KMnO2 (C2/m) was studied in r²SCAN+rVV10, where its formation energy equals -2.02 eV per atom.

TlI7 (P2/m) was studied in r²SCAN+rVV10, where its magnetization M equals 0.00 μ_B/atom.

monoclinic Na2CoO3 (Cm) was studied in r2SCAN meta-GGA, where its formation energy equals -1.44 eV per atom.

Within HSE06 hybrid DFT, trigonal CeVO4 (P3121) is found to have a calculated smallest valence-to-conduction band separation at the same k-point of 2.89 eV. When CeVO4 (I41/amd) is measured, the band gap is 1.8 eV (powder, diffuse reflectance).

tetragonal LiTlZn2O4 (I-42m) was studied in r2SCAN meta-GGA, where its compression modulus equals 101 GPa.

Within r2SCAN meta-GGA, trigonal CsAlMo2O8 (P-3) is found to have a calculated density of 3.75 g/cm3, a decomposition energy ΔE_d (compound minus competing phases) of -23 meV atom⁻¹ and a cohesion energy of 5.64 eV per atom.

orthorhombic Hf5Rh2In4 (Pbam) was studied in r2SCAN meta-GGA, where its magnetization M equals 0.00 μ_B/atom.

Within r²SCANh, Ra2LaNbO6 (C2/m) is found to have a magnetization M of 0.00 μ_B/atom.

Within r²SCAN+U, monoclinic Ca14Fe4O19 (C2/m) is found to have a largest local moment of 3.68 μB and a μ_0M_s of 0.00 T.

Within GGA-PBE, Eu2Zn2S3F2 (I-4m2) is found to have a magnetization M of 1.55 μ_B/atom.

monoclinic CsSbS2 (C2/c) was studied in GGA-PBE, where its magnetization M equals 0.00 μ_B/atom.

orthorhombic CsGaSnTe4 (I222) was studied in r2SCAN meta-GGA, where its calculated smallest valence-to-conduction band separation at the same k-point equals 1.15 eV.

Within r²SCAN+U, tetragonal CsCoO2 (I-42d) is found to have a formation energy of -1.37 eV per atom.

Within r2SCAN meta-GGA, cubic TbRhBi (F-43m) is found to have a volume of 24.3 Å^3/atom.

orthorhombic CeNiCu (Pnma) was studied in r2SCAN meta-GGA, where its magnetization M equals 0.19 μ_B/atom.

rhombohedral RaBaZrPoO6 (R3) was studied in HSE06 hybrid DFT, where its calculated band-gap energy equals 3.88 eV.

tetragonal AgBa2O2Cl2 (I4/mmm) was studied in r2SCAN meta-GGA, where its magnetization M equals 0.00 μ_B/atom.

Zr2TiB6 (P6/mmm) was studied in r2SCAN meta-GGA, where its compression modulus equals 246 GPa.

Within GGA-PBE, trigonal Li5B6C6 (P-31m) is found to have a compression modulus of 139 GPa.

tetragonal Zr2FeCoSb2 (P-4m2) was studied in GGA-PBE, where its volume equals 19.2 Å^3/atom.

Within r2SCAN meta-GGA, monoclinic Tl4WO5 (P21) is found to have a calculated density of 7.25 g/cm3, a decomposition energy ΔE_d (compound minus competing phases) of 36 meV atom⁻¹ and a cohesion energy of 4.45 eV per atom.

Within GGA-PBE, tetragonal LaMg2Si2 (P4/mmm) is found to have a calculated band-gap energy of 0.00 eV.

SiBO3F (R3) was studied in r2SCAN meta-GGA, where its magnetization M equals 0.00 μ_B/atom.

Within r2SCAN meta-GGA, tetragonal NaCrN2 (I-42d) is found to have a volume of 13.1 Å^3/atom.